{"compound": "rhombohedral ordered Sn0.5Ge0.5Se0.5Te0.5", "space_group": "R3m", "system": "(010)-oriented surface, slab thickness = 8.4 Å", "method": "PW91", "valence band maximum below the vacuum level [eV]": 4.7}
{"compound": "ilmenite LiNbO3", "system": "(0001)-oriented surface, slab thickness = 18.5 Å", "method": "vdW-DF", "valence band maximum below the vacuum level [eV]": 6.8}
{"compound": "Sn4S3O", "system": "two-dimensional (2D) nanosheet", "method": "DFT-PBEsol", "valence band maximum below the vacuum level [eV]": 4.9}
{"compound": "cubic Cu2O", "space_group": "Pn-3m", "system": "(111)-oriented surface, slab thickness = 7.3 Å", "lab value": "ionisation energy 5.78 eV ((111) face, 90 K, 6 eV laser photoemission)", "method": "DFT (r2SCAN)", "valence band maximum below the vacuum level [eV]": 4.9}
{"compound": "orthorhombic CdSb2", "space_group": "Pna2_1", "system": "(100)-oriented surface, slab thickness = 17.0 Å", "method": "DFT (r2SCAN)", "valence band maximum below the vacuum level [eV]": 4.6}
{"compound": "ordered PbSe0.75S0.25", "system": "two-dimensional (2D) nanosheet", "method": "DFT (LDA)", "valence band maximum below the vacuum level [eV]": 4.7}
{"compound": "AsN", "system": "two-dimensional (2D) nanosheet", "method": "DFT-PBEsol", "valence band maximum below the vacuum level [eV]": 5.1}
{"compound": "tetragonal MgH2", "system": "(001)-oriented surface, slab thickness = 15.0 Å", "method": "DFT-PBE", "valence band maximum below the vacuum level [eV]": 5.4}
{"compound": "hexagonal-diamond Ge", "space_group": "P6_3/mmc", "system": "(11-20)-oriented surface, H-passivated thin film, t = 6.0 Å", "method": "DFT (LDA)", "valence band maximum below the vacuum level [eV]": 5.0}
{"compound": "trigonal ordered Sc0.25Al0.75N", "space_group": "P3m1", "system": "(11-20)-oriented surface, slab thickness = 8.0 Å", "method": "hybrid DFT (HSE06)", "valence band maximum below the vacuum level [eV]": 5.6}
{"compound": "1T-HfS2", "space_group": "P-3m1", "system": "sheet, 1 layer", "method": "DFT-PBEsol", "valence band maximum below the vacuum level [eV]": 6.3}
{"compound": "BiSbTe3", "system": "sheet", "method": "HSE06@PBE", "valence band maximum below the vacuum level [eV]": 5.3}
{"compound": "rhombohedral In4NP3", "space_group": "R3m", "system": "(11-20)-oriented surface, slab thickness = 8.1 Å", "method": "DFT-PBEsol", "valence band maximum below the vacuum level [eV]": 5.2}
{"compound": "trigonal PbBr2", "space_group": "P-3m1", "system": "two-dimensional (2D) nanosheet, thickness of 3 layers", "method": "DFT (r2SCAN)", "valence band maximum below the vacuum level [eV]": 7.1}
{"compound": "monoclinic SnSSe", "space_group": "Cm", "system": "two-dimensional (2D) nanosheet, thickness of 2 layers", "method": "PBEsol+D3(BJ)", "remark": "doubtful", "valence band maximum below the vacuum level [eV]": 6.0}
{"compound": "monoclinic ordered In0.25Ga0.25Al0.5Sb", "space_group": "Cm", "system": "(010)-oriented surface, slab thickness = 11.0 Å", "method": "PBE+D3", "valence band maximum below the vacuum level [eV]": 4.5}
{"compound": "triclinic As2S3", "space_group": "P-1", "system": "two-dimensional (2D) nanosheet, thickness of 2 layers", "method": "DFT (LDA)", "valence band maximum below the vacuum level [eV]": 5.4}
{"compound": "rutile-type SiO2", "system": "(110)-oriented surface, slab thickness = 14.8 Å", "lab value": "SiO2 (amorphous): ionisation energy 9.4 eV", "method": "DFT-PBEsol", "valence band maximum below the vacuum level [eV]": 7.9}
{"compound": "2H-SiC", "system": "(10-10)-oriented surface, H-passivated thin film, t = 5.3 Å", "method": "DFT (r2SCAN)", "valence band maximum below the vacuum level [eV]": 5.2}
{"compound": "rhombohedral Ni2O3", "space_group": "R-3c", "system": "(0001)-oriented surface, slab thickness = 6.6 Å", "method": "DFT (r2SCAN)", "valence band maximum below the vacuum level [eV]": 5.6}
{"compound": "trigonal Sc2Ge2Se5", "space_group": "P-3m1", "system": "two-dimensional (2D) nanosheet, thickness of 2 layers", "method": "DFT (r2SCAN)", "valence band maximum below the vacuum level [eV]": 5.9}
{"compound": "cubic SrCaOsH6", "space_group": "F-43m", "system": "(110)-oriented surface, slab thickness = 7.8 Å", "method": "DFT (r2SCAN)", "valence band maximum below the vacuum level [eV]": 4.1}
{"compound": "alpha-SnO", "space_group": "P4/nmm", "system": "two-dimensional (2D) nanosheet, thickness of 2 layers", "lab value": "SnO (P4/nmm): ionisation energy 4.65 eV (film, p-type, measured in air, photoelectron spectroscopy in air)", "method": "vdW-DF-cx", "valence band maximum below the vacuum level [eV]": 4.4}
{"compound": "antifluorite K2Te", "system": "(111)-oriented surface, slab thickness = 4.8 Å", "method": "DFT-PBEsol", "valence band maximum below the vacuum level [eV]": 3.4}
{"compound": "cubic BP", "system": "(110)-oriented surface, slab thickness = 9.6 Å", "method": "PBE+D3(BJ)", "valence band maximum below the vacuum level [eV]": 5.6}
{"compound": "Cs2O", "space_group": "R-3m", "system": "(11-20) surface, 8.5 Å film", "method": "HSE06@PBE", "valence band maximum below the vacuum level [eV]": 3.1}
{"compound": "trigonal InGaAlSb3", "space_group": "P3m1", "system": "(11-20)-oriented surface, slab thickness = 8.9 Å", "method": "PBE+D3", "valence band maximum below the vacuum level [eV]": 4.5}
{"compound": "monoclinic MgSnO2", "space_group": "P2_1/m", "system": "(010)-oriented surface, slab thickness = 7.0 Å", "method": "DFT-PBEsol", "valence band maximum below the vacuum level [eV]": 4.6}
{"compound": "orthorhombic Pb2SnSe2Te", "space_group": "Imm2", "system": "(010)-oriented surface, slab thickness = 12.4 Å", "method": "AM05", "valence band maximum below the vacuum level [eV]": 4.2}
{"compound": "monoclinic ordered Sn0.5Si0.5O2", "space_group": "P2_1/c", "system": "(010)-oriented surface, slab thickness = 9.1 Å", "method": "PBEsol+D3", "valence band maximum below the vacuum level [eV]": 7.6}
{"compound": "2H-WSSe", "system": "two-dimensional (2D) nanosheet, 1L", "method": "HSE06@PBE", "remark": "doubtful", "valence band maximum below the vacuum level [eV]": 6.0}
{"compound": "cubic TiCoBi", "space_group": "F-43m", "system": "(110)-oriented surface, slab thickness = 8.4 Å", "method": "LAK", "valence band maximum below the vacuum level [eV]": 4.3}